Crystal; Space group; Method; Result; lab value
Cs2NaYI6; Fm-3m, no. 225; r2SCAN+rVV10; net magnetization 0.00 μ_B/atom; -
MnCoP; P4/nmm; r2SCAN+rVV10; cell volume per atom 11.4 Å³/atom; MnCoP (Pnma): volume 11.64 Å³/atom (diffraction)
Au2ICl; Cmm2, no. 35; r2SCAN+rVV10; cell volume per atom 28.4 Å³/atom; -
ThCo2Sn2; I4/mmm; r²SCAN; "largest local moment 1.19 μB; spontaneous magnetization 0.24 T; unsigned degree of spin polarisation at EF 20 %; energy advantage of parallel spin alignment over the best alternative arrangement 5 meV per magnetic atom"; -
Ho3Cu4Ge4; Immm, no. 71; r²SCAN; occupied Cu d-band center -3.36 eV; -
CsCdTl3; P4/mmm, no. 123; r²SCAN; net magnetization 0.00 μ_B/atom; -
VI2; Pnma, no. 62; r2SCAN+rVV10; enthalpy of formation -0.81 eV/atom; VI2 (P-3m1): formation enthalpy -60.1 kcal/mol (298 K)
MgV4O5; I4/mmm, no. 139; r²SCAN; cell volume per atom 9.8 Å³/atom; -
LiCeNi4As4; Pmma; r²SCAN; enthalpy of formation -0.63 eV/atom; -
Cs2HgPdF6; Fm-3m, no. 225; HSE06; "calculated minimum direct energy gap 2.81 eV; density ρ 6.23 g/cm³"; -
Pd2RhTe2; P-3m1; r2SCAN+rVV10; "density ρ 9.58 g/cm³; cohesive energy Ec 4.10 eV/atom; total density of states (TDOS) at EF 0.501 per eV per atom"; -
CsAgTe; Cmcm, no. 63; r²SCAN; ε_elec from r2SCAN 4.30; -
Pa3Fe2; R-3, no. 148; r²SCAN; "density ρ 14.12 g/cm³; cohesive energy Ec 5.64 eV/atom; total density of states (TDOS) at EF 1.122 per eV per atom"; -
Na2CaBe2F8; C2/c, no. 15; r2SCAN0; net magnetization 0.00 μ_B/atom; -
HfZrAs4; P21/m, no. 11; r²SCAN; cell volume per atom 19.0 Å³/atom; -
BiCl3; Pnma, no. 62; GGA-PBE; cell volume per atom 32.4 Å³/atom; BiCl3 (Pna21): volume 27.58 Å³/atom (diffraction)